Bi2Pt2O7 (Fd-3m): theory against experiment

Lattice constant a
- calculated, r²SCAN: 10.42 Å
- expt.: 10.36 Å (face-centred cubic)
- expt.: 10.371 Å (pyrochlore, powder)

Volume
- calculated, r2SCAN+rVV10: 12.76 Å³/atom
- calculated, r2SCANh: 12.72 Å³/atom
- calculated, HSE: 12.68 Å³/atom
- calculated, GGA-PBEsol: 12.76 Å³/atom
- calculated, r²SCAN: 12.87 Å³/atom
- expt.: 12.68 Å³/atom (diffraction)